Calculated properties

## FeGe₂Mo(001) surface in P2₁, 9.8 Å thick
PBE results
magnetic moment: 0.41 μB/atom

## Al4GeO8 in C2/m, (001) surface, 7.6 Å film
HSE06@PBE results
electron affinity χ: 4.53 eV

## K₂NiO₂ in I4/mmm, neutral Cu interstitial defect (Cuᵢ), biaxial ε_∥ = -1% on (001), 25 atoms/cell
r2SCAN+rVV10 results
total spin magnetic moment of the cell: 9 μ_B
largest single-site spin moment (m_max): 1.294 μ_B

## Zn2SSe in Pmc21, (010) surface, 13.7 Å film
PBE results
electron affinity χ: 4.03 eV

## CdS₂Zn(11-20) surface in P3m1, 7.9 Å thick
RPBE results
VBM depth below vacuum: 6.10 eV

## CuScSe₂(110) surface in I-42d, 4.0 Å thick
rev-vdW-DF2 results
calculated band gap E_g: 1.72 eV

## MnCoP in Pnma, (010) surface, 5.1 Å film
LDA results
magnetic moment: 0.99 μB/atom

## 2H-Ge(11-20) surface, H-passivated thin film, t = 12.2 Å
PBE results
film thickness t between the outermost non-hydrogen atom centers: 10.03 Å
closest contact distance among atoms other than hydrogen: 2.460 Å

## CoCuSi₂ in Pmc2₁, Pt-on-Co substitution (Pt_Co), Pt doping level: 12.5%
r2SCAN results
average DOS within approximately ±0.4 eV of the Fermi level: 0.299 states/eV per atom

## Ga₂SeTe in P3m1, 2D sheet, 2 monolayers
LDA results
remark: doubtful
electron affinity χ: 4.54 eV

## CN₂Zr₃(001) surface in I4/mmm, 20.8 Å thick
r2SCAN results
average DOS within approximately ±0.2 eV of the Fermi level: 0.238 states/eV per atom

## C₃Si₂ in I-4m2, neutral He interstitial defect (Heᵢ), supercell of 50 atoms
r2SCAN results
greatest distance moved by any host atom: 0.059 Å

## AlAsInSb in R3m
r2SCAN results
calculated band gap E_g: 0.29 eV

## Hf3TiSe8, sheet
PBEsol results
calculated highest occupied to lowest unoccupied eigenvalue gap: 0.021 eV

## Co₂FeNiPt₄ in P-4m2
SevenNet-l3i5 (machine-learned potential) results
remark: doubtful: it relaxed to a cell whose proportions differ from the given one's by over 8%
alloy formation enthalpy from the P-4m2 parent compounds FePt₄Ni₃ and FePt₄Co₃: 31.05 meV atom⁻¹

## O₁₀Ta₃V in Amm2, N-on-O substitution (N_O) (site 2 of 6), N doping level: 10%
r2SCAN results
total spin magnetic moment of the cell: 1 μ_B
largest single-site spin moment (m_max): 0.289 μ_B

## MgSe₂Zn(11-20) surface in R3m, 4.1 Å thick
PBEsol+D3 results
calculated band gap E_g: 2.94 eV

## AuIn₂(100) surface in P4/nmm, 8.9 Å thick
PBE results
electron work function: 4.15 eV

## Bi₂In₂Ni₃(001) surface in C2/m, 5.2 Å thick
PBE results
electron work function: 4.11 eV

## SSb₂Sc₂Se₄Te, 2D sheet
HSE06 results
remark: doubtful
electron affinity χ: 3.71 eV

## NbMoS4 in P-6m2, Ta substituting for Nb, under +3% of biaxial strain in the (0001) plane, 1 in 4
GFN1-xTB (tight binding) results
average DOS within approximately ±0.4 eV of the Fermi level: 0.467 states/eV per atom

## NbS₄W in P-6m2, neutral vacancy on the W sublattice (V_W), supercell of 24 atoms
PBE+D3(BJ) results
average DOS within approximately ±0.4 eV of the Fermi level: 0.666 states/eV per atom

## PtSTe in P3m1, 2D sheet, 2 monolayers
PBE results
remark: doubtful
electron work function: 3.97 eV

## AlCdHgPd in Pm
PBE results
average DOS within approximately ±0.4 eV of the Fermi level: 0.327 states/eV per atom

## cubic Li₃Sb, neutral vacancy on the Sb sublattice (V_Sb), Sb-rich case, periodic cell with 32 atoms
LDA results
ΔE_f: 3.84 eV

## Cs₂Se₄Te in C2/m
PBE+D3(BJ)+SOC results
m_e*: 0.42 m_0

## rutile-type F₂Pd
PBEsol results
unit-cell parameter a: 4.842 Å
length of lattice vector c: 3.460 Å
ρ: 5.912 g cm⁻³
average distance from each atom to its closest neighbor: 2.097 Å
shortest interatomic contact: 2.097 Å
measured: a = 4.931, c = 3.367 Å (rutile), density 5.76 g/cm³ (tetragonal, 298 K)

## BiSb₂ScTe₆ in Pm, 2D sheet, 2 monolayers
PBE+D3(BJ) results
average distance from each atom to its closest neighbor: 2.956 Å
thickness t measured between outermost atomic centres: 17.49 Å
mean interlayer distance: 10.12 Å

## 2H-CSi, neutral vacancy on the Si sublattice (V_Si), supercell of 36 atoms
r2SCAN results
remark: doubtful
total spin magnetic moment of the cell: 2 μ_B

## zinc-blende BP(110) surface, 14.4 Å thick
WC results
calculated minimum direct band gap: 1.322 eV
measured: BP (F-43m): smallest direct gap 4.25 eV (film, photo- and electroreflectance)

## MoSe₄W in P-6m2, neutral W antisite on the Mo site (W_Mo), 24 atoms per supercell, pure elements as reference
optB86b-vdW results
remark: doubtful: it includes the strain energy of another functional's geometry
ΔE_f: 0.39 eV

## zinc-blende GaAs in F-43m, (110) surface, 10.2 Å film
PBEsol results
electron affinity χ: 4.11 eV
measured: electron affinity 4.07 eV (single crystal, (110) face, photoelectric threshold minus gap)